Computed values

Q: What does WC give for dicalcium nitride (Ca2N) [R-3m] (1 GPa)?
A: The electronic DOS in a window of about ±0.2 eV centered on the Fermi energy is 0.304 states/eV per atom and the Fermi velocity averaged over the Fermi surface is 4.515 10⁵ m/s.

Q: What does r2SCAN give for antifluorite disodium sulfide [Fm-3m] (remark: doubtful)?
A: The m_h* (harmonic average over directions) is 1.103 m₀.

Task: estimate the PBE result for rock-salt LaTe [Fm-3m].
Answer: electronic DOS in a window of about ±0.2 eV centered on the Fermi energy 0.598 states/eV per atom and Fermi velocity averaged over the Fermi surface 8.046 10⁵ m/s

Task: estimate the PET-OMAD-S (machine-learned potential) result for AlN2Sc [P-4m2] (remark: without LO-TO splitting).
Answer: highest phonon wavenumber at q = 0 (without LO–TO splitting) 658 cm⁻¹

Task: estimate the PBEsol result for AsHgZn [F-43m].
Answer: electronic DOS in a window of about ±0.2 eV centered on the Fermi energy 0.569 states/eV per atom and Fermi velocity averaged over the Fermi surface 7.335 10⁵ m/s

Q: What does PET-OMAD-S (machine-learned potential) give for rutile germanium oxide [P42/mnm] (8 GPa)?
A: The VRH shear modulus G is 106.2 GPa, the E_Hill is 280.9 GPa, the elastic constant C11 is 294.5 GPa, the elastic constant C12 is 261.1 GPa, the elastic constant C13 is 184.5 GPa and the elastic constant C33 is 572.9 GPa.
Measurements on GeO2 (P42/mnm) at ambient pressure find a C11 of 337.2 GPa (single crystal, ultrasonics), a C13 of 187.4 GPa (single crystal, ultrasonics) and a C33 of 599.4 GPa (single crystal, ultrasonics). Measurements on GeO2 (rutile structure, P42/mnm) at ambient pressure find a C12 of 188.2 GPa (298 K). Measurements on GeO2 (tetragonal, P42/mnm) at ambient pressure find a shear modulus of 150 GPa and a Young's modulus of 378 GPa.

Task: estimate the LDA result for GaN2Y [P3m1] (remark: without LO-TO splitting).
Answer: highest phonon wavenumber at q = 0 (without LO–TO splitting) 646 cm⁻¹

Q: What does AM05 give for KLiSe [P4/nmm] (+1.5% (110) biaxial strain)?
A: The volume per atom is 25.0 Å³ per atom.
In the lab, unstrained KLiSe (P4/nmm) shows a volume of 24.62 Å³/atom (diffraction).

Task: estimate the PBE+D3 result for antifluorite lithia (-2% (001) biaxial strain).
Answer: volume per atom 7.7 Å³ per atom
Experimentally, unstrained Li2O (Fm-3m) has a volume of 8.18 Å³/atom (diffraction).

Q: What does optB86b-vdW give for N2TaV [P-6m2]?
A: The electronic DOS in a window of about ±0.2 eV centered on the Fermi energy is 0.307 states/eV per atom and the Fermi velocity averaged over the Fermi surface is 2.898 10⁵ m/s.

Q: What does r2SCAN give for WHfN2 [P-6m2]?
A: The bulk modulus B is 314 GPa.

Q: What does r2SCAN give for c-boron nitride (6 GPa)?
A: The calculated minimum direct band gap is 9.607 eV.
Measurements on BN (hexagonal (layered), P63/mmc) find a smallest direct gap of 6.42 eV (film, 300 K, photocurrent excitation spectroscopy).